PBEsol run on AgBaAs [P-6m2] (remark: without LO-TO splitting) finished: top optical phonon = 173 cm⁻¹
HSE06 run on FeSi [P6/mmm] (remark: doubtful; without LO-TO splitting) finished: top optical phonon = 417 cm⁻¹ [experimental value: FeSi (cubic B20, P213): highest zone-centre phonon 436 cm⁻¹ (Raman scattering)]
PBEsol run on Ca₄SnP [P4/mmm] (remark: without LO-TO splitting) finished: top optical phonon = 210 cm⁻¹
r2SCAN run on ZrNbV₄ [F4̄3m], under uniaxial strain of -1% in the [111] direction (remark: without LO-TO splitting) finished: top optical phonon = 286 cm⁻¹
CHGNet 0.3.0 (machine-learned potential) run on NbVO5 [P4/nmm] (remark: without LO-TO splitting) finished: top optical phonon = 953 cm⁻¹
HSE06 run on ScZrTaO₆ [P4₂nm], biaxial ε∥ = +2.4%, (001) plane (remark: without LO-TO splitting) finished: top optical phonon = 806 cm⁻¹
GFN1-xTB (tight binding) run on In₆P₄SbAs [Cm] (remark: without LO-TO splitting) finished: top optical phonon = 342 cm⁻¹
r2SCAN run on ReAg₈ [I4/mmm] (remark: without LO-TO splitting) finished: top optical phonon = 151 cm⁻¹
MEAM (force field) run on 27R-SiC [R3m], +3% uniaxial strain along [1-100] (remark: without LO-TO splitting) finished: top optical phonon = 1190 cm⁻¹ [experimental value: unstrained SiC (3C (zinc blende), F-43m): highest zone-centre phonon 797.5 cm⁻¹ (292 K, FTIR reflectance)]
r2SCAN run on CsCu3SSe [P3m1] (remark: without LO-TO splitting) finished: top optical phonon = 406 cm⁻¹
PBEsol run on Ga₂B₂P₃Sb [R3m] (remark: without LO-TO splitting) finished: top optical phonon = 746 cm⁻¹
EAM (force field) run on MgZrAuPd [F-43m] (remark: without LO-TO splitting) finished: top optical phonon = 290 cm⁻¹
PBEsol run on PtSe [R3m], +3% biaxial strain in (0001), no Poisson relaxation (remark: without LO-TO splitting) finished: top optical phonon = 207 cm⁻¹
PBEsol run on BaCaTiSe₄ [P4/nbm] (remark: without LO-TO splitting) finished: top optical phonon = 359 cm⁻¹
SOGGA11 run on WRu₂Cu [Pmmm] (remark: without LO-TO splitting) finished: top optical phonon = 217 cm⁻¹
PBEsol run on MgPb₄S₅ [Immm] (remark: without LO-TO splitting) finished: top optical phonon = 266 cm⁻¹
PBEsol run on LiHgBiF₆ [P3], under uniaxial strain of +1% in the [0001] direction (remark: without LO-TO splitting) finished: top optical phonon = 405 cm⁻¹
PBEsol run on Ag₂ScGaSe₄ [I4̄] (remark: without LO-TO splitting) finished: top optical phonon = 277 cm⁻¹
HSE12s run on Ni₂AuGa [P4/mmm], biaxial ε∥ = -1.2%, (001) plane (remark: without LO-TO splitting) finished: top optical phonon = 242 cm⁻¹
r2SCAN run on LaAgNiZn [R3m] (remark: without LO-TO splitting) finished: top optical phonon = 194 cm⁻¹
MACE-MPA-0 (machine-learned potential) run on TaTi₂SiC₄ [P3m1], under uniaxial strain of -1.6% in the [0001] direction (remark: without LO-TO splitting) finished: top optical phonon = 596 cm⁻¹
SevenNet-0 (machine-learned potential) run on Zn₃CoN [P4/mmm], uniaxial [001] strain of +2%, laterally clamped (remark: without LO-TO splitting) finished: top optical phonon = 586 cm⁻¹
PBEsol run on ZrTa₂Ru [P4mm] (remark: without LO-TO splitting) finished: top optical phonon = 223 cm⁻¹
PBEsol run on TiGeO4 [Cmmm], at 10 GPa (remark: without LO-TO splitting) finished: top optical phonon = 849 cm⁻¹
LDA run on half-Heusler LiZnAs [F-43m] (remark: without LO-TO splitting) finished: top optical phonon = 342 cm⁻¹
PBEsol run on K2Ag2TiS4 [C222] (remark: without LO-TO splitting) finished: top optical phonon = 408 cm⁻¹
PBEsol run on Ba₂AgN [R3m] (remark: without LO-TO splitting) finished: top optical phonon = 341 cm⁻¹
SevenNet-0 (machine-learned potential) run on CoPt₃O₆ [Cmmm], under 2 GPa pressure (remark: not the ground state; without LO-TO splitting) finished: top optical phonon = 693 cm⁻¹
r2SCAN+D3(BJ) run on Ba₂GeO₄ [I4/mmm], lattice fixed to that of Ba₂SnO₄ (remark: without LO-TO splitting) finished: top optical phonon = 536 cm⁻¹
r2SCAN run on Cs₂NaZnF₆ [Fm3̄m], under 4 GPa pressure (remark: without LO-TO splitting) finished: top optical phonon = 437 cm⁻¹
PET-MAD-S 1.6 (machine-learned potential) run on BiTeF [P6₃mc], biaxial ε∥ = -1%, (0001) plane (remark: without LO-TO splitting) finished: top optical phonon = 216 cm⁻¹
GFN1-xTB (tight binding) run on Mo3SSe5 [P3m1] (remark: doubtful: it relaxed to a cell whose proportions differ from the given one's by over 8%; without LO-TO splitting) finished: top optical phonon = 302 cm⁻¹